LDA predicts that CuNi$_{3}$Co$_{4}$ in Pmmm, #47 has a volume of 10.2 A^3/atom.

PBE+U predicts that MnLiRb$_{3}$O$_{4}$ in C2/c, #15 has a volume of 18.9 A^3/atom.

PBEsol gives Nb$_{5}$HfC$_{3}$N$_{3}$ in Cm, #8 a volume of 11.0 A^3/atom.

PET-OMat-S (machine-learned potential) gives VHf$_{6}$SiC$_{4}$ in P$\bar{6}$m2, #187 a volume of 14.8 A^3/atom.

GFN1-xTB (tight binding) predicts that InGa2AlP4 in Amm2 (-2% biaxial strain in the (100) plane) has a volume of 22.4 A^3/atom.

PET-OMat-S (machine-learned potential) gives InOF in Fddd (-0.75% biaxial strain in the (010) plane) a volume of 13.1 A^3/atom. Experiment gives unstrained InOF (Fddd) a volume of 12.48 Å³/atom (diffraction).

PBEsol predicts that AgNaO$_{2}$ in C2/m, #12 has a volume of 13.0 A^3/atom.

PBE predicts that PbCdS2 in P4/mmm (at 1.5 GPa) has a volume of 23.3 A^3/atom.

Stillinger-Weber (force field) predicts that Zn$_{2}$SSe in Pmn2$_{1}$, #31 has a volume of 21.4 A^3/atom.

PBEsol gives W$_{3}$TaTi$_{4}$C$_{4}$ in Cm, #8 (+3% biaxial strain in the (001) plane) a volume of 13.0 A^3/atom.

rigid-ion Morse (force field) gives MgZnO2 in Pmc21 (-1.6% uniaxial strain along [100]) a volume of 11.8 A^3/atom.

PBE+D3(BJ) predicts that delta-SnAu has a volume of 23.1 A^3/atom. In experiments on SnAu (P63/mmc), the volume is 22.35 Å³/atom (diffraction).